DFT results

When cuprostibite (Cu2Sb) is calculated with PET-OMAD-S (machine-learned potential), the shear modulus (Hill average) is 35.21 GPa, the Young's modulus (Hill average) is 94.37 GPa, the elastic constant C11 is 141.9 GPa, the elastic constant C12 is 59.37 GPa, the elastic constant C13 is 81.33 GPa and the elastic constant C33 is 167.1 GPa. Measurements on it find a Young's modulus of 101 GPa (intermetallic grain in 70Bi-20Sb-10Cu solder, nanoindentation).

We ran PBEsol on TiCd [P4/nmm, #129] ((001) in-plane biaxial strain of +3%, no out-of-plane cell relaxation) and found that its resistivity times mean free path, ρλ (in the basal plane) is 14.27 10⁻¹⁶ Ω m², its resistivity times mean free path, ρλ (along c) is 18.32 10⁻¹⁶ Ω m² and its mean in-plane stress, positive in tension is 5.757 GPa.

We ran PBE on Y2C [R-3m, #166] and found that its volume is 23.0 Å³ per atom. In the lab, it shows a volume of 22.71 Å³/atom (diffraction).

We ran r²SCAN+D3(BJ) on LiSnP [P4/nmm, #129] (remark: doubtful: it includes the strain energy of another functional's geometry) and found that its formation energy is -0.10 eV per atom.

When K2PdBr4 [P4/mmm, #123] is calculated with TPSS (remark: doubtful: it includes the strain energy of another functional's geometry), the formation energy is -1.24 eV per atom. In the lab, it shows a formation enthalpy of -908.8 kJ/mol, or -1.346 eV/atom.

We ran GLLB-SC on AlH3 [R-3c, #167] (remark: doubtful) and found that its hole mass (harmonic mean over directions) is 1.338 m_e.

We ran r2SCAN on Ag2CuIn [I-4m2, #119] (remark: without LO-TO splitting) and found that its highest zone-center phonon is 167 cm⁻¹.

When Cu [Fm-3m] (-2.4% biaxial strain in the (001) plane) is calculated with r2SCAN, the density of states within about 0.2 eV of the Fermi level is 0.283 states/eV per atom, the mean Fermi velocity is 11.44 10⁵ m/s, the Drude plasma energy (mean over directions) is 9.315 eV, the Drude plasma energy (in the basal plane) is 9.292 eV, the Drude plasma energy (along c) is 9.361 eV and the resistivity times mean free path, ρλ (mean over directions) is 6.501 10⁻¹⁶ Ω m². As measured, unstrained Cu (Fm-3m) has a plasma energy of 9.3 eV (optical constants), a plasma energy of 8.76 eV (Drude fit to optical data) and a plasma energy of 8.4 eV (300 K, infrared Drude fit).

When L10 NiCu is calculated with PBE, the lowest optical phonon at the zone centre (negative if imaginary) is 184.2 cm⁻¹.

When GeSi3 [P-4m2] (+3.6% biaxial strain in the (110) plane, other dimensions held) is calculated with PBEsol, the calculated band gap is 0.15 eV.

We ran PBEsol on RbLiS [P4/nmm] and found that its volume is 22.9 Å³ per atom. Experimentally, it has a volume of 23.67 Å³/atom (diffraction).

We ran SCAN on AgCuAl [F-43m, #216] and found that its density of states within about 0.2 eV of the Fermi level is 0.370 states/eV per atom and its mean Fermi velocity is 11.94 10⁵ m/s.

We ran LDA on cubic BP (at a pressure of 4 GPa) and found that its calculated band gap is 1.13 eV. When BP (F-43m) at ambient pressure is measured, the band gap is 2.0 eV (300 K).

When TiTaRu2 [P-6m2, #187] is calculated with PET-OMAD-S (machine-learned potential) (remark: without LO-TO splitting), the highest zone-center phonon is 248 cm⁻¹.

We ran PBEsol on CaSeO4 [I41/a] (on the lattice of CaMoO4) and found that its mean distance to the nearest neighbour is 1.804 Å and its mean distance from the Se site to its 4 nearest neighbours is 1.673 Å.

When half-Heusler LiCdN is calculated with LDA, the formation energy is -0.17 eV per atom.